DFT results

Measurements on TeO2 (P41212) find a static permittivity of 23.4 (single crystal, 298 K). At the DFT-r2SCAN level, alpha-tellurium dioxide shows a static k value of 21.1.
In the lab, CaCO3 (Pnma) shows a static permittivity of 8.67 (aragonite, at 1 MHz). According to HSE06+D3, aragonite CaCO3 (Pnma) has a static k value of 9.0.
As measured, TbFeO3 (Pnma) has a static permittivity of 21.7 (orthorhombic perovskite, single crystal, along c, 300 K, infrared reflectivity fit). According to BLYP, terbium orthoferrite (Pnma, no. 62) has a static k value of 66.4.
Experiment gives BaNd2CuO5 (P4/mbm) a static permittivity of 17.6 (ceramic, microwave frequency). At the r2SCAN+D4, with HSE06's ε∞ level, BaNd2CuO5 (P4/mbm, no. 127) shows a static k value of 20.1.
At the DFT-HSE06 level, orthoferrite YFeO3 shows a static k value of 26.4.
Measurements on CaWO4 (I41/a) find a static permittivity of 10 (ceramic, microwave frequency, sintered 1150 C). At the r2SCANh level, CaWO4 (I41/a) shows a static k value of 10.1.
In the lab, CdSnP2 (I-42d) shows a static permittivity of 11.8 (chalcopyrite, 300 K, unpolarized, infrared). At the r2SCAN+D4 level, cadmium tin phosphide chalcopyrite shows a static k value of 13.3.
Experiment gives CdGeP2 (I-42d) a static permittivity of 12.02 (chalcopyrite). According to DFT-PBE, cadmium germanium phosphide chalcopyrite has a static k value of 15.6.